DFT results

Q: What does PBE give for Nb7Ni6 μ phase (+1% biaxial strain in the (0001) plane)?
A: The a-axis lattice constant is 4.976 Å, the c-axis lattice parameter is 26.73 Å, the crystallographic density Dx is 8.713 g/cm3, the mean nearest-neighbour distance is 2.570 Å, the d_min(Nb–first shell) is 2.555 Å and the maximum distance from Nb to its first-shell neighbors is 3.177 Å.

Q: What does rev-vdW-DF2 give for NiAl3 [R-3m] (+1.5% biaxial strain in the (0001) plane, other dimensions held) (remark: doubtful)?
A: The ⟨vF⟩ is 6.508 10⁵ m/s.

Q: What does GFN1-xTB (tight binding) give for bcc copper?
A: The volume per atom is 14.1 Å^3/atom.
In experiments on Cu (Fm-3m), the volume is 11.58 Å³/atom (diffraction).

Task: estimate the PBEsol result for cubic BiRb3 (-0.8% uniaxial strain along [110]).
Answer: energy relative to the unstrained structure 0.125 meV/atom and longitudinal stress in uniaxial tension (+) or compression (−) -0.097 GPa

Q: What does PBE give for rhombohedral Ag3Al2Cu3 [R-3m, #166] (-2.4% biaxial strain in the (0001) plane)?
A: The calculated VBM–CBM gap is 0.00 eV.

Task: estimate the HSEsol result for an atomically thin sheet of BiSbSeTe2.
Answer: calculated Eg (direct) 1.423 eV

Q: What does rVV10 give for monoclinic Hf2Se4Te2Zr [C2/m, #12]?
A: The electronic DOS in a window of about ±0.2 eV centered on the Fermi energy is 0.110 states/eV per atom.

Task: estimate the GW (G₀W₀@PBE) result for rhombohedral SeTeZn2 [R3m, #160].
Answer: calculated VBM–CBM gap 1.45 eV
In experiments on ZnSe0.5Te0.5 (alloy, F-43m), the band gap is 2.3 eV.

Task: estimate the HSE06@PBE result for tetragonal cesium sodium lanthanum chloride [I4/mmm, #139].
Answer: calculated VBM–CBM gap 6.63 eV

Q: What does PBEsol give for Hg2PbP2 [Cmcm] (remark: doubtful)?
A: The average of the 2 shortest interatomic distances from the Hg site is 2.805 Å.

Task: estimate the PET-OMAD-S (machine-learned potential) result for cubic CRh3Y [Pm-3m, #221] (-1.5% uniaxial strain along [111]).
Answer: min. optical phonon freq. at Γ (imag. as negative) 116.0 cm-1

Q: What does PBEsol give for tetragonal Ni3Pt3Sn2 [P-4m2, #115] (on the lattice of Pt3Ni3Pb2) (remark: doubtful)?
A: The electronic DOS in a window of about ±0.2 eV centered on the Fermi energy is 0.417 states/eV per atom.

Q: What does PBE+D3(BJ) give for MgSiN2 [P3m1]?
A: The calculated VBM–CBM gap is 1.45 eV.
Measurements on MgSiN2 (Pna21) find a band gap of 5.6 eV (X-ray emission and absorption).

Q: What does LDA give for tetragonal Cu2Te2Tl [I4/mmm, #139]?
A: The electronic DOS in a window of about ±0.2 eV centered on the Fermi energy is 0.311 states/eV per atom.

Task: estimate the PBE result for trigonal Mg4N8SiSn3 [P3m1, #156] (remark: without LO-TO splitting).
Answer: highest optical phonon frequency at Γ 910 cm-1

Q: What does PBEsol give for monoclinic CoPdSi2 [P21, #4] (-1.5% uniaxial strain along [010])?
A: The maximum distance from Si to its first-shell neighbors is 3.003 Å and the average Poisson strain is 0.587 %.

Q: What does PBEsol give for orthorhombic Cs2LiO4V [Cmc21, #36] (-2% biaxial strain in the (001) plane)?
A: The volume per atom is 18.0 Å^3/atom.
As measured, unstrained Cs2LiO4V (Cmc21) has a volume of 19.02 Å³/atom (diffraction).

Task: estimate the WC result for orthorhombic NbSi4TiW2 [Pmm2, #25].
Answer: electronic DOS in a window of about ±0.2 eV centered on the Fermi energy 0.463 states/eV per atom

Q: What does revTPSS give for Pt [Fm-3m] (+0.8% biaxial strain in the (001) plane)?
A: The electronic DOS in a window of about ±0.2 eV centered on the Fermi energy is 1.764 states/eV per atom and the ⟨vF⟩ is 4.313 10⁵ m/s.

Q: What does MACE-MPA-0 (machine-learned potential) give for hexagonal titanium monosilicide [P63/mmc, #194]?
A: The volume per atom is 20.7 Å^3/atom.

Task: estimate the PET-OMat-S (machine-learned potential) result for cubic perovskite NbO3Sr (at 5 GPa) (remark: without LO-TO splitting).
Answer: highest optical phonon frequency at Γ 633 cm-1

Q: What does PBEsol give for tetragonal Ba2NbO6Sn [I4/m, #87]?
A: The formation energy from the elements is -2.62 eV/atom.

Task: estimate the r²SCAN+D3(BJ) result for tetragonal BO4Sb [I41/amd, #141].
Answer: electron band mass 0.30 m_0

Q: What does WC give for tetragonal InRbS2 [I4/mcm, #140]?
A: The volume per atom is 26.9 Å^3/atom.
When InRbS2 (C2/c) is measured, the volume is 29.33 Å³/atom (diffraction).

Task: estimate the LDA result for rhombohedral O12S3Sn2 [R-3, #148].
Answer: electron band mass 2.06 m_0

Q: What does HSE06 give for trigonal AlCuTi [P3m1, #156]?
A: The calculated VBM–CBM gap is 0.00 eV.

Q: What does PBEsol give for tetragonal perovskite lead(II) titanate (+3% uniaxial strain along [001])?
A: The a-axis lattice constant is 3.838 Å, the crystallographic density Dx is 7.792 g/cm3, the mean nearest-neighbour distance is 1.984 Å, the d_min(O–first shell) is 1.754 Å, the maximum distance from O to its first-shell neighbors is 1.966 Å and the average Poisson strain is -0.622 %.
Experiment gives unstrained PbTiO3 (tetragonal perovskite, P4mm) a = 3.896, c = 4.144 Å (298 K) and a density of 7.97 g/cm³.

Q: What does HSE06 give for cubic aluminium antimonide [F-43m, #216]?
A: The calculated VBM–CBM gap is 1.75 eV.
Experiment gives it a band gap of 1.65 eV (300 K).

Task: estimate the PBE+D3(BJ) result for rhombohedral AsSbSiZn [R3m, #160] (+0.5% biaxial strain in the (0001) plane).
Answer: electronic DOS in a window of about ±0.2 eV centered on the Fermi energy 0.327 states/eV per atom and ⟨vF⟩ 4.339 10⁵ m/s

Q: What does HSE06 give for tetragonal strontium titanium trioxide [I4/mcm, #140] (+4.5% shear strain between [110] and [001])?
A: The calculated VBM–CBM gap is 3.33 eV.
Measurements on unstrained SrTiO3 (perovskite, I4/mcm) find a band gap of 3.22 eV (single crystal, 8 K, photoluminescence).

Task: estimate the HSE06@PBE result for tetragonal AlGe2O6Ta [P4/mmm, #123] (at 5 GPa).
Answer: calculated Eg (direct) 2.364 eV

Task: estimate the MACE-MPA-0 (machine-learned potential) result for hexagonal Ba3KO9Ru2 [P63/mmc, #194].
Answer: formation energy from the elements -1.96 eV/atom